Calculated properties

Formula, Space group, experiment, Theory, Remark, Result
Ba3AcSb3, Cc, -, r2SCAN+rVV10, -, calculated least direct gap 0.98 eV; calculated band gap with spin-orbit coupling 0.78 eV
BaCmSi₄N₇, "P6₃mc, hexagonal", -, DFT-r2SCAN, -, calculated least direct gap 2.77 eV
La₂O₂(CN₂), "P6₃/mmc, hexagonal", -, DFT-HSE06, -, calculated least direct gap 5.06 eV; calculated band gap with spin-orbit coupling 5.03 eV
AgNiAuF₆, "P3̄1c, trigonal", -, DFT-HSE06, -, calculated least direct gap 1.60 eV; calculated band gap with spin-orbit coupling 1.54 eV
Rb₃YbF₆, "P2₁/c, monoclinic", -, DFT-HSE06, -, calculated least direct gap 6.79 eV
ZnHPO₄·H₂O, "P1̄, triclinic", -, DFT-HSE06, -, calculated least direct gap 6.50 eV; calculated band gap with spin-orbit coupling 6.34 eV
Li₃Y₂NpSe₆, "C2/m, monoclinic", -, DFT-HSE06, -, calculated least direct gap 2.10 eV
NaCaLaH6, P3, -, DFT-HSE06, -, calculated least direct gap 4.49 eV; calculated band gap with spin-orbit coupling 4.06 eV
CaCuN, "P4/mmm, tetragonal", -, DFT-HSE06, -, calculated least direct gap 1.16 eV; calculated band gap with spin-orbit coupling 0.42 eV; calculated least direct gap with spin-orbit coupling 1.12 eV
SrSnSiS₄, "P2₁/m, monoclinic", -, DFT-HSE06, -, calculated least direct gap 3.01 eV; calculated band gap with spin-orbit coupling 2.72 eV; calculated least direct gap with spin-orbit coupling 2.97 eV
Sr₂NBr, "P6₃/mmc, hexagonal", -, r2SCAN+rVV10, -, calculated least direct gap 2.34 eV
NaTbP₂S₆, "P1̄, triclinic", -, DFT-HSE06, 4f levels left out, calculated least direct gap 3.61 eV
CsCu(SO4)2, P-1, -, DFT-r2SCAN, -, calculated least direct gap 1.18 eV
Li₃AlN₂, "Ia3̄, cubic", band gap = 4.4 eV (direct), DFT-HSE06, -, calculated least direct gap 4.15 eV; calculated band gap with spin-orbit coupling 4.15 eV
SrCa₂CdBr₈, "P2/m, monoclinic", -, DFT-HSE06, -, calculated least direct gap 4.45 eV; calculated band gap with spin-orbit coupling 4.31 eV; calculated least direct gap with spin-orbit coupling 4.31 eV
Li₆V₅O₁₂, "P1, triclinic", -, DFT-HSE06, -, calculated least direct gap 1.48 eV
Pb3O4, Pbam, "Pb3O4 (red lead, P42/mbc): band gap = 2.14 eV", GW (G0W0@r2SCAN), -, calculated least direct gap 2.78 eV; quasiparticle weight at valence top 0.76; quasiparticle weight at conduction bottom 0.78; calculated band gap with spin-orbit coupling 2.18 eV; calculated least direct gap with spin-orbit coupling 2.75 eV
CuRhSe2, R-3m, -, DFT-r2SCAN, -, calculated least direct gap 1.04 eV
Cs₂NaGaF₆, "R3̄m, rhombohedral", -, DFT-r2SCAN, -, calculated least direct gap 7.30 eV
BiInSn₂Se₅, "Cmc2₁, orthorhombic", -, DFT-HSE06, -, calculated least direct gap 1.52 eV; calculated band gap with spin-orbit coupling 1.05 eV; calculated least direct gap with spin-orbit coupling 1.15 eV
Cs₂HfI₂Br₄, "I4/mmm, tetragonal", -, r2SCAN+rVV10, -, calculated least direct gap 2.94 eV; calculated band gap with spin-orbit coupling 2.65 eV
MgInCl₃, "Pnma, orthorhombic", -, DFT-HSE06, -, calculated least direct gap 2.69 eV; calculated band gap with spin-orbit coupling 2.67 eV
MgSnN₂, "I4̄2d, tetragonal", "MgSnN2 (alloy, Fm-3m): band gap = 2.3 eV", GW (G0W0@r2SCAN), -, calculated least direct gap 2.40 eV; quasiparticle weight at valence top 0.75; quasiparticle weight at conduction bottom 0.80; calculated band gap with spin-orbit coupling 2.40 eV; calculated least direct gap with spin-orbit coupling 2.40 eV
C₈H₅ClN₂O, "P2₁/c, monoclinic", -, DFT-HSE06, -, calculated least direct gap 3.21 eV; calculated band gap with spin-orbit coupling 3.21 eV